Task: estimate the MVS result for Hf6PtAl2 [P-62m, hexagonal] (uniaxial strain ∥ [1-100]: +0.8%).
Answer: density of states within about 0.2 eV of the Fermi energy 0.601 states/eV per atom

Q: What does r²SCAN+rVV10 give for MoMnSe4 [C2/m, monoclinic] (at the lattice parameters of CrMnSe4)?
A: The density of states within about 0.2 eV of the Fermi energy is 0.509 states/eV per atom, the near-E_F spin polarization is 48.17 % and the highest spin moment of any atom is 3.529 μ_B.

Q: What does DFT-LDA give for Sc2AsSb [P4/mmm, tetragonal]?
A: The density of states within about 0.4 eV of the Fermi energy is 0.181 states/eV per atom.

Task: estimate the OFR2 result for CoAg2Ni6Cu6 [Fmm2] (at 2 GPa).
Answer: density of states within about 0.4 eV of the Fermi energy 0.856 states/eV per atom, near-E_F spin polarization -52.72 % and highest spin moment of any atom 1.777 μ_B

Task: estimate the rVV10 result for C6H8B2O4 [P-1, triclinic].
Answer: atomic volume 8.9 A^3/atom
Experimentally, it has a volume of 9.30 Å³/atom (293 K, diffraction).

Task: estimate the WC result for Ba2ZnAg3Sn4 [P-4m2].
Answer: density of states within about 0.2 eV of the Fermi energy 0.449 states/eV per atom

Task: estimate the OFR2 result for AuSnBi [Cm, monoclinic] (at the lattice parameters of InSnBi) (remark: doubtful: a control may not isolate what it is meant to, or may not be quite as described).
Answer: density of states within about 0.2 eV of the Fermi energy 0.488 states/eV per atom and Fermi-surface average of v_F 8.335 10⁵ m/s

Task: estimate the HSE06+D3(BJ) result for Sb6S2Se2Te5 [C2/m, monoclinic].
Answer: calculated energy band gap 0.54 eV